{"formula": "Mg3Te4Zn", "sg": "Pmn21", "xc": "HSE06", "magnetic moment [μB per atom]": 0.00}
{"formula": "AgO3Pt", "sg": "Cmcm", "xc": "r2SCANh", "volume [Å³ per atom]": 11.7}
{"formula": "Cr2CuH2O8(011)", "sg": "P21/c", "xc": "r2SCAN+U+rVV10", "ionization energy [eV]": 8.50}
{"formula": "MgN2Zr", "sg": "I41/amd", "xc": "HSE06", "calculated band gap [eV]": 1.59}
{"formula": "InLu2Pd2", "sg": "P4/mbm", "xc": "r2SCAN", "shear modulus [GPa]": 39, "Young's modulus [GPa]": 104}
{"formula": "PdRuSbTe3", "sg": "P21", "xc": "r2SCAN+rVV10", "formation energy [eV per atom]": -0.36}
{"formula": "chalcopyrite AlGaP2", "xc": "r2SCAN+rVV10", "shear modulus [GPa]": 54, "Young's modulus [GPa]": 135}
{"formula": "O19V12", "sg": "P2", "xc": "r2SCAN, with faces that a learned potential relaxed and DFT didn't", "formation energy of a 5 nm particle, from slabs that a learned potential relaxed and DFT didn't [eV per atom]": -2.470}
{"formula": "KLi2NbS4(101)", "sg": "I-42m", "case": "against: InP", "xc": "band alignment (HSE06, as a correction to r2SCAN+rVV10)", "remark": "about 1.5 eV more on a face of like energy", "barrier for holes from InP by HSE06 at the most stable face [eV]": 0.05}
{"formula": "Al3AsS3", "sg": "C2221", "case": "Ge on As's site", "xc": "the study of a defect in DD-RSH-CAM (with r2SCAN+rVV10's lattice and size correction)", "defect's donor level by DD-RSH-CAM, below the conduction-band bottom [eV]": 2.09, "defect's acceptor level by DD-RSH-CAM, above the valence-band top [eV]": 1.38, "defect's deepest level by DD-RSH-CAM, from the nearer band edge [eV]": 1.38}
{"formula": "Bi4LiS7", "sg": "P-3m1", "xc": "r2SCAN+rVV10", "remark": "the magnetic order is undecided", "largest atomic moment [μB]": 0.07, "magnetisation [T]": 0.01, "size of the spin polarisation at Fermi level [%]": 6}
{"formula": "BeHg3Se4", "sg": "I-42m", "xc": "r2SCAN+rVV10", "density [g/cm³]": 7.59, "energy above competing phases [meV/atom]": 38, "cohesive energy [eV/atom]": 2.50}
{"formula": "CaRh2Sn", "sg": "Fm-3m", "case": "elements: metals", "xc": "r2SCAN", "energy of the cheapest swap of two unlike atoms [eV]": 0.87}
{"formula": "PbS2", "sg": "I4/mcm", "xc": "r2SCAN+rVV10", "bulk modulus [GPa]": 61}
{"formula": "C5Sc4Ti2(131)", "sg": "C2/m", "xc": "r2SCAN", "ionization energy [eV]": 3.97}
{"formula": "O2Te", "sg": "P41212", "xc": "r2SCAN+rVV10", "formation energy [eV per atom]": -1.02, "expt.": "O2Te (tellurite, Pbca): formation enthalpy = -1.11 eV/atom"}
{"formula": "orthorhombic LaInO3", "sg": "Pnma", "xc": "r2SCANh", "volume [Å³ per atom]": 14.0, "expt.": "volume = 13.97 Å³/atom (295 K, diffraction)"}
{"formula": "As7Ga8Sb(331)", "sg": "F-43m", "xc": "r2SCAN", "remark": "may be polar", "surface energy [J/m²]": 0.85}
{"formula": "N2Sr2Zn", "sg": "I4/mmm", "xc": "r2SCAN+rVV10", "bulk modulus [GPa]": 75}
{"formula": "AgBiK2(110)", "sg": "Cmcm", "xc": "r2SCAN+rVV10", "surface energy [J/m²]": 0.39}
{"formula": "B2Ca2O10PbY2", "sg": "P21/c", "xc": "r2SCAN", "magnetic moment [μB per atom]": 0.00}
{"formula": "monoclinic CuO(100)", "sg": "C2/c", "xc": "r2SCAN+U+rVV10", "surface energy [J/m²]": 1.69}
{"formula": "MgN3ScZr", "sg": "P3112", "xc": "r2SCAN", "volume [Å³ per atom]": 11.4}
{"formula": "C2K2O4", "sg": "Pbam", "xc": "r2SCAN+rVV10", "formation energy [eV per atom]": -1.72, "expt.": "formation enthalpy = -1347 kJ/mol (powder, 298.15 K, solution calorimetry)"}